First-principles data

* magnesium silicide (Mg2Si) in No. 225: DFT (PBEsol) volume 21 Å^3/atom; vs expt.: volume 21.34 Å³/atom (diffraction)